Simulation summary

KCaN<sub>9</sub> (space group R-3m, rhombohedral) by HSE06 -> average volume per atom 16.8 Å^3/atom
NaNb2Se4 (space group P-3m1) by r2SCAN -> average volume per atom 21.7 Å^3/atom
Co<sub>2</sub>HfLu (space group Fm-3m, cubic) by r2SCAN -> average volume per atom 16.6 Å^3/atom
SnNa<sub>2</sub>TeO<sub>6</sub> (space group P2<sub>1</sub>/c, monoclinic) by r2SCAN+rVV10 -> average volume per atom 11.3 Å^3/atom [observed: volume 11.35 Å³/atom (diffraction)]
CuYCaCl<sub>6</sub> (space group P312, trigonal) by r2SCAN+rVV10 -> average volume per atom 25.2 Å^3/atom
GaYI (space group P-3m1, trigonal) by vdW-DF3-opt2 -> average volume per atom 28.3 Å^3/atom
Si3BC3P (space group P3m1) by r2SCAN -> average volume per atom 10.8 Å^3/atom
Ga<sub>2</sub>NiLa (space group Cmmm, orthorhombic) by PBEsol -> average volume per atom 19.2 Å^3/atom